Simulation summary

We ran r2SCAN+D3(BJ) on C3H6N8O6 (space group P-1) (at 1 GPa) and found that its computed VBM–CBM gap is 1.95 eV.
We ran revPBE0 on B2AsSb (space group R3m, No. 160) and found that its computed VBM–CBM gap is 1.99 eV.
When HgSnGePAs (space group Pm, No. 6) is calculated with HSE (remark: doubtful), the computed VBM–CBM gap is 0.28 eV.
We ran GGA-PBEsol on Ag7Bi3 (space group C2/m, No. 12) and found that its computed VBM–CBM gap is 0.00 eV.
We ran TASK on NbVS5 (space group P4/nmm, No. 129) and found that its computed VBM–CBM gap is 0.00 eV.
We ran rev-vdW-DF2 on bismuth diselenide (space group C2/m, No. 12) (+1.5% biaxial strain in the (001) plane, other dimensions held) and found that its computed VBM–CBM gap is 0.58 eV.
We ran HSE06+D3 on NOIF4 (space group I4cm, No. 108) (at 1 GPa) and found that its computed VBM–CBM gap is 2.07 eV.
In experiments on unstrained BN (phase not stated), the band gap is 6.4 eV (300 K, indirect). We ran HSE on boron nitride (space group Fmm2, No. 42) (+1.5% shear strain between [100] and [010]) and found that its computed VBM–CBM gap is 4.62 eV.
When Ca2ScAuS6 (space group Fm-3m, No. 225) is calculated with GGA-PBEsol, the computed VBM–CBM gap is 0.00 eV.
We ran HISS on C9H6AuClN3PS3 (space group P-1) and found that its computed VBM–CBM gap is 4.56 eV.
When YCoNi3Sn6 (space group Cm, No. 8) (-2% biaxial strain in the (001) plane) is calculated with GGA-PBEsol, the computed VBM–CBM gap is 0.00 eV.
We ran vdW-DF-cx on Ag4SeF2 (space group P2/m) and found that its computed VBM–CBM gap is 0.00 eV.
When C16H4Cl4N4 (space group P-1, No. 2) (at 1.5 GPa) is calculated with DD-PBE0, the computed VBM–CBM gap is 2.76 eV.
We ran TM on Ni3Mg (space group I4/mmm) (on the lattice of Pd3Mg) and found that its computed VBM–CBM gap is 0.00 eV.
When Sr2LuBiO6 (space group C2/m, No. 12) is calculated with GGA-PBEsol, the computed VBM–CBM gap is 1.79 eV.
We ran DFT-LDA on Ta2HfC (space group P63/mmc, No. 194) (at 15 GPa) and found that its computed VBM–CBM gap is 0.00 eV.
When MgZnPbMnO6 (space group R3, No. 146) is calculated with DFT-LDA, the computed VBM–CBM gap is 0.69 eV.
When Nb2SnS6 (space group C2/m, No. 12) is calculated with HSE, the computed VBM–CBM gap is 0.00 eV.
When Nb12WO33 (space group C2, No. 5) (+1% biaxial strain in the (100) plane) is calculated with HSE, the computed VBM–CBM gap is 3.45 eV.
When Ba2CaSb2 (space group P-3m1, No. 164) (on the lattice of Ba2SrSb2) is calculated with r²SCAN, the computed VBM–CBM gap is 0.59 eV.
We ran v2-sregTM on Ba2InSbP (space group P21/m, No. 11) (at 2 GPa) and found that its computed VBM–CBM gap is 0.00 eV.
In the lab, CaSe (Fm-3m) shows a band gap of 3.85 eV. We ran HSE06+D3 on calcium selenide (space group R-3m, No. 166) and found that its computed VBM–CBM gap is 3.40 eV.
When CsCrSe2 (space group R-3m) is calculated with DD-PBE0, the computed VBM–CBM gap is 1.67 eV.
When C22Cl14 (space group C2/m, No. 12) is calculated with HSE06+D3 (remark: doubtful: it relaxed to a cell whose proportions differ from the given one's by over 8%), the computed VBM–CBM gap is 2.59 eV.